DFT results

Crystal, Symmetry, System, Functional, Remark, Result, experiment
lanthanum cobalt germanide (LaCo2Ge2), No. 139, -, MACE-MPA-0 (machine-learned potential), -, min. optical phonon freq. at Γ (imag. as negative) 94.42 cm^-1, -
La-In-Cu compound La2InCu, No. 225, -, r²SCAN+SOC, -, volume per atom 28.4 Å^3/atom, -
CuIn3Sb2Te2, No. 115, -, PET-OMAD-S (machine-learned potential), -, compression modulus 45 GPa, -
Zn2TiO4, Imma, -, HSE12s+SOC, -, calculated band gap Eg 3.57 eV, "Zn2TiO4 (cubic inverse spinel, Fd-3m): optical gap = 3.56 eV (direct Tauc plot, phase assigned within multiphase powder, diffuse reflectance Tauc plot)"
InNbO4, P2/c, +3% shear strain between [100] and [010], CAM-B3LYP, without LO-TO splitting, highest Γ-point phonon frequency 841 cm^-1, "unstrained InNbO4 (P2/c): highest zone-centre phonon = 817 cm⁻¹ (powder, Raman spectroscopy)"
α-ditantalum carbide, -, (11-20) in-plane biaxial strain of +0.8%, PBEsol, -, density of electronic states g(E) within roughly 0.2 eV on either side of the Fermi level 0.241 states/eV per atom; total energy per atom referenced to zero strain 3.023 meV/atom; mean in-plane stress σ∥ (positive = tensile) 4.287 GPa, -
Au3PO4, No. 164, -, SG4, -, calculated band gap Eg 0.00 eV, -
strontium lead chloride (SrPbCl4), No. 123, -, optB88-vdW, -, compression modulus 38 GPa, -
alpha-Bi2SeO5, No. 39, (001) in-plane biaxial strain of +4.5%, HSE06+D3(BJ), -, calculated band gap Eg 4.18 eV, -
Y3LuSb2Te2, No. 8, -, r²SCAN, -, E_form -1.47 eV/atom, -
ω-columbium, No. 191, "+3% uniaxial deformation along [1-100], cell otherwise fixed", HSE06, -, calculated band gap Eg 0.00 eV, "unstrained Nb (Im-3m): band gap = 0 eV (a metal, no gap)"
MoS3, Imma, +1% biaxial strain in the (001) plane, r²SCAN, -, longest Mo–neighbour distance in the first coordination sphere 2.408 Å; strain perpendicular to the (001) plane -1.295 %, -
Ga2SiSe, No. 122, (100) in-plane biaxial strain of +0.5%, r²SCAN0, -, calculated band gap Eg 2.52 eV, -
BaSrGe4Sb4, P2/m, -, vdW-DF3-opt1, -, volume per atom 28.8 Å^3/atom, -
Zr-Sc-Ru-Pt compound ZrSc5Ru2Pt4, No. 139, -, SG4, -, volume per atom 17.0 Å^3/atom, -
ordered Si0.5Ge0.25Sn0.25, No. 8, -, HSE06, -, volume per atom 25.0 Å^3/atom, -
calcium zinc telluride (CaZn4Te5), No. 119, -, SCAN, doubtful: it includes the strain energy of another functional's geometry, E_form -0.65 eV/atom, -
orthorhombic stannous sulfide, No. 62, -0.75% strain applied along the [010] axis, r²SCAN, -, total energy per atom referenced to zero strain 0.211 meV/atom; uniaxial normal stress (compression negative) -0.339 GPa, -
CoSiO3, Pmma, -, r²SCAN, -, largest single-site spin moment (m_max) 2.694 Bohr magnetons, -
Mn-Ir-Rh-Sn compound MnIrRhSn, No. 47, -, MS-B86bl, not the ground state, volume per atom 15.3 Å^3/atom, -
ordered Cs0.5Na0.5TaO3, No. 225, -, MACE-MPA-0+D3(BJ) (machine-learned potential), -, volume per atom 13.3 Å^3/atom, -
tin lead sulfide (SnPb3S8), No. 89, -, SOGGA, doubtful: it includes the strain energy of another functional's geometry, mixing enthalpy with respect to I4/mcm PbS2 and I4/mcm SnS2 0.845 meV/atom, -
ordered BeHgSe1.5S0.5, No. 6, -, PBEsol, -, volume per atom 21.3 Å^3/atom, -
V2MoAu, P4/nmm, -, r²SCAN-L, -, volume per atom 15.1 Å^3/atom, -